DFT results

rock-salt HfN
functional: DFT-PBE
mean atomic volume: 11.5 Å3/atom
lab value: volume 11.53 Å³/atom (diffraction)

ordered Sn0.5Ge0.25Si0.25 in P-4m2, (001) in-plane biaxial strain of +0.5%
functional: r2SCAN+rVV10
mean atomic volume: 27.9 Å3/atom

Ru3Cu2 in P-3m1
functional: DFT-PBE
mean atomic volume: 14.3 Å3/atom

C4HfTa3 in Pm-3m, P = 7.5 GPa
functional: DFT-PBE
mean atomic volume: 11.2 Å3/atom